Calculated properties

When mackinawite (FeS) (P4/nmm) is calculated with a Pourbaix diagram (r2SCAN, with tabulated energies of ions and oxides), the maximum fraction of atoms other than O and H dissolved or released as gas at pH 0 between −0.2 and 0.2 V is 100 %, the volume of O-bearing solid corrosion products normalised to the parent volume where the parent is least stable in the −0.2 to 0.2 V window at pH 0 is 0.00 and the maximum aqueous decomposition free energy ΔG_pbx between −0.2 and 0.2 V at pH 0 is 0.40 eV per atom.